DFT results

disodium metasilicate (Cmc2_1) | PET-MAD (a learned potential that was trained on r²SCAN), at its own relaxed structure and not DFT's | volume: 12.7 Å³ per atom; vs experiment: volume 12.58 Å³/atom (diffraction)
Re2Al (I4/mmm) | MACE-MPA-0 (a learned potential that was trained on PBE), at its own relaxed structure and not DFT's | formation energy: -0.27 eV per atom